Calculated properties

| Compound | Space group | Functional | Remark | Result | experimental value |
|---|---|---|---|---|---|
| alpha-manganous sulfide | - | rVV10 | in its own antiferromagnetic order | magnetic moment 0.00 μB per atom | - |
| full-Heusler Ni₂SnTi | - | r2SCANh | - | lattice constant a 6.047 Å | a = 6.09 Å (L2_1) |
| NaSb | #14 | PBEsol | - | formation energy -0.31 eV per atom | formation enthalpy = -64 kJ/mol (298 K, thermochemical tables) |
| monoclinic digallium trisulfide | #9 | MS2 | - | calculated band gap 2.31 eV | band gap = 3.2 eV |